First-principles data

PBEsol, at 300 K with vibrations predicts that LiHf₂TiN₄ (I4̄m2) has a V(300 K) from PBEsol including phonons of 10.49 Å^3/atom. PBEsol, at 300 K with vibrations predicts that La₄As₃ (I4̄3d) has a V(300 K) from PBEsol including phonons of 27.04 Å^3/atom. PBEsol, at 300 K with vibrations predicts that Sc2Pd6H (P4/mmm) has a V(300 K) from PBEsol including phonons of 14.09 Å^3/atom. PBEsol, at 300 K with vibrations gives Pr₂PbN (P6₃/mmc) a V(300 K) from PBEsol including phonons of 24.25 Å^3/atom. PBEsol, at 300 K with vibrations gives BaTaNbO₆ (P3c1) a V(300 K) from PBEsol including phonons of 15.48 Å^3/atom. PBEsol, at 300 K with vibrations predicts that MgB4 (Pnma) has a V(300 K) from PBEsol including phonons of 8.97 Å^3/atom. Measurements on it find a volume of 9.04 Å³/atom (diffraction). PBEsol, at 300 K with vibrations gives skutterudite LaOs₄P₁₂ a V(300 K) from PBEsol including phonons of 15.55 Å^3/atom. PBEsol, at 300 K with vibrations predicts that CaPb₃Te₄ (Pm3̄m) has a V(300 K) from PBEsol including phonons of 33.54 Å^3/atom. PBEsol, at 300 K with vibrations predicts that La₂ThBe₃Si₃ (P6₃/mcm) has a V(300 K) from PBEsol including phonons of 19.49 Å^3/atom.